Calculated properties

| Crystal | Symmetry | Case | experiment | Functional | Remark | Result |
|---|---|---|---|---|---|---|
| Ni3In | Pm-3m, no. 221 | - | - | HSE | - | volume 12.9 Å3/atom |
| Sn3SiO8 | Immm, no. 71 | - | - | GGA-PBEsol | - | volume 11.1 Å3/atom |
| LaN2 | I4/mmm | - | - | MACE-MPA-0 (machine-learned potential) | - | formation energy -0.93 eV per atom |
| TeSO6 | R-3, no. 148 | - | - | PET-MAD-S 1.6 (machine-learned potential) | - | lowest zone-center optical phonon frequency (negative if imaginary) 259.4 cm⁻¹ |
| Cd2PCl2 | C2/m | - | - | GGA-PBEsol | - | formation energy -0.69 eV per atom |
| ZnCdCl4 | P222_1, no. 17 | - | - | r2SCAN+D3(BJ)-ATM | doubtful: it includes the strain energy of another functional's geometry | formation energy -1.36 eV per atom |
| Cu2GeSe3 (copper germanium selenide) | Cc, no. 9 | - | band gap 0.81 eV (300 K, optical absorption edge) | GGA-PBEsol | - | computed band-gap energy 0.00 eV |
| InAl3As2Sb2 | Cm, no. 8 | - | - | PET-MAD-S 1.6 (machine-learned potential) | - | volume 27.4 Å3/atom |
| KNaCu2Se2 | P-3m1, no. 164 | (0001) plane strained biaxially by -3% | - | HSE | - | computed band-gap energy 1.21 eV |
| LaNi2Si | Pmmn, no. 59 | - | - | PET-OMat-S (machine-learned potential) | without LO-TO splitting | maximum zone-center phonon frequency (no LO-TO splitting) 373 cm⁻¹ |
| Au2Al2Se3Te | C2, no. 5 | - | - | OFR2 | - | effective mass of electrons 0.19 m₀ |
| Sn3SeS5 | P3m1 | -0.75% biaxial strain in the (0001) plane | - | rVV10 | - | volume 24.0 Å3/atom |
| wurtzite aluminum antimonide | - | -2.25% (0001) biaxial strain, out-of-plane dimension fixed | - | LDA | - | total energy per atom referenced to zero strain 13.34 meV per atom; avg. in-plane stress (+ = tension) -3.466 GPa |
| MgSe | P42/mnm | - | - | GAM | without LO-TO splitting | maximum zone-center phonon frequency (no LO-TO splitting) 320 cm⁻¹ |
| Ca4As2ClI | R-3m, no. 166 | - | - | PET-OMat-S (machine-learned potential) | - | lowest zone-center optical phonon frequency (negative if imaginary) 34.69 cm⁻¹ |
| Y2AgGa | Amm2, no. 38 | - | - | HSE03 | - | DOS near EF (about ±0.2 eV) 0.678 states/eV per atom; average vF 3.465 10⁵ m/s |